First-principles data

Task: estimate the revPBE result for tetragonal Ca2TiSiO6 (No. 123) (ordered, space group P4/mmm, 67% unlike pairs) (remark: doubtful: it includes the strain energy of another functional's geometry).
Answer: energy per atom referenced to the Fm-3m atomic arrangement 26.75 meV atom⁻¹

Task: estimate the rSCAN result for orthorhombic ordered Ta0.5Nb0.5N (No. 38) (remark: doubtful: it includes the strain energy of another functional's geometry).
Answer: formation energy per atom -1.3 eV atom⁻¹

Q: What does PET-OMat-S (machine-learned potential) give for monoclinic rhenium cobalt germanide (ReCoGe2) (No. 4)?
A: The Hill shear modulus is 72.69 GPa and the Young's modulus (Voigt–Reuss–Hill average) is 190.8 GPa.

Task: estimate the revPBE result for rhombohedral vanadium molybdenum tantalum carbide (VMo2TaC4) (No. 160).
Answer: density of states N(E) averaged over approximately EF ± 0.2 eV 0.509 states/eV per atom

Task: estimate the r2SCAN result for MnGa2O4 (Fd-3m) (remark: doubtful: it includes the strain energy of another functional's geometry).
Answer: formation energy per atom -2.1 eV atom⁻¹

Q: What does r²SCAN+rVV10 give for GaBN2 (Pmm2)?
A: The V/N is 11 Å³/atom.

Task: estimate the r2SCAN result for rhombohedral magnesium ruthenium phosphide (MgRuP2) (No. 160).
Answer: density of states N(E) averaged over approximately EF ± 0.2 eV 0.791 states/eV per atom and average Fermi velocity 3.621 10⁵ m/s

Task: estimate the PBE result for tetragonal barium titanium tantalum oxide (Ba2TiTaO6) (No. 123) (at p = 12 GPa).
Answer: density of states N(E) averaged over approximately EF ± 0.2 eV 0.190 states/eV per atom

Task: estimate the SevenNet-l3i5 (machine-learned potential) result for tetragonal Pb3S2Se (No. 139) (+2.4% (001) biaxial strain).
Answer: V/N 29 Å³/atom

Q: What does PET-OMat-S (machine-learned potential) give for Ti3Mo2Cu5 (P3m1)?
A: The lowest Γ-point phonon frequency excluding acoustic modes (imaginary reported as negative) is -55.10 1/cm.

Q: What does GFN1-xTB (tight binding) give for orthorhombic ScB7N8 (No. 38)?
A: The theoretical energy gap is 0.6 eV.

As measured, TaN (P-6m2) has a bulk modulus of 351 GPa (powder, in situ high-pressure X-ray diffraction).
Q: What does LDA give for cubic tantalum nitride?
A: The bulk modulus K is 373 GPa.

Task: estimate the PET-MAD-S 1.6 (machine-learned potential) result for a two-dimensional crystal of AsSbSTe2 (in-plane strain: -1.5%, biaxial).
Answer: elastic strain energy 3.157 meV atom⁻¹ and mean in-plane 2D stress (positive = tensile) -1.198 N/m

Task: estimate the PBE result for rhombohedral CoNi2TeO6 (No. 146) (-1.5% (0001) biaxial strain).
Answer: magnetic moment per atom 0.3 μB/atom

Task: estimate the PBE+D3 result for trigonal SrGe2Si2 (No. 164) (remark: doubtful: it includes the strain energy of another functional's geometry).
Answer: formation energy per atom -0.2 eV atom⁻¹

Task: estimate the r2SCAN result for hexagonal titanium gallium antimonide (Ti6GaSb) (No. 187) (at p = 2.5 GPa).
Answer: theoretical energy gap 0.0 eV

Task: estimate the PBE result for CoAuIn2 (Cmmm) (+2% biaxial strain in the (100) plane) (remark: doubtful).
Answer: magnetic moment per atom 0.3 μB/atom

Experimentally, ScAgO2 (R-3m) has an optical gap of 3.8 eV (powder, diffuse reflectance).
Task: estimate the HSEsol result for delafossite ScAgO2.
Answer: theoretical energy gap 3.6 eV

Task: estimate the LDA result for Pb4ICl7 (Pm).
Answer: theoretical energy gap 2.9 eV

Task: estimate the revTPSS result for VMoO5 (I4mm) (remark: doubtful: it includes the strain energy of another functional's geometry).
Answer: formation energy per atom -1.9 eV atom⁻¹

Task: estimate the PET-OMat-S+D3(BJ) (machine-learned potential) result for CaCdI4 (C2/m).
Answer: Hill shear modulus 6.61 GPa and Young's modulus (Voigt–Reuss–Hill average) 17.12 GPa

Task: estimate the PET-OMat-S+D3(BJ) (machine-learned potential) result for Li2TaNbO6 (R3).
Answer: V/N 11 Å³/atom

Task: estimate the PBEsol result for a two-dimensional crystal of BiSbTe3 (in-plane strain: +3%, biaxial).
Answer: elastic strain energy 12.03 meV atom⁻¹ and mean in-plane 2D stress (positive = tensile) 2.004 N/m

Task: estimate the r2SCAN result for orthorhombic ordered Zr0.5Ti0.5C (No. 59).
Answer: a-axis length 3.203 Å, unit-cell edge length b 4.558 Å, lattice parameter c 6.400 Å, D_calc 5.798 g/cc and average nearest-neighbor distance 2.223 Å

Q: What does LDA give for gamma-indium monoselenide?
A: The V/N is 28 Å³/atom.

In the lab, AlN (P63mc) shows a volume of 10.43 Å³/atom (diffraction).
Q: What does PET-OMAD-S (machine-learned potential) give for wurtzite aluminum nitride?
A: The V/N is 10 Å³/atom.

Task: estimate the PET-OMat-S (machine-learned potential) result for monoclinic intermetallic IrCo2Pt (No. 12).
Answer: lowest Γ-point phonon frequency excluding acoustic modes (imaginary reported as negative) 110.9 1/cm

Q: What does PBE give for monoclinic HfSiN2O (No. 4)?
A: The D_calc is 5.252 g/cc, the average nearest-neighbor distance is 1.751 Å, the a-axis length is 5.886 Å, the unit-cell edge length b is 5.120 Å, the lattice parameter c is 5.961 Å and the β (conventional cell) is 118.1 degrees.

Q: What does BKS (force field) give for low cristobalite (silica) (applied [110]–[001] shear of +0.75%)?
A: The elastic strain energy is 0.165 meV atom⁻¹ and the shear component of the stress tensor is 0.534 GPa.

Task: estimate the PBE result for B2 ScCd.
Answer: V/N 22 Å³/atom

Task: estimate the PBEsol result for Mg2SnGeO6 (R3) (at 2 GPa).
Answer: V/N 10 Å³/atom

Task: estimate the PBEsol result for monoclinic ordered In0.5Al1.5O3 (No. 8) (+0.8% (010) biaxial strain).
Answer: theoretical smallest direct gap 3.322 eV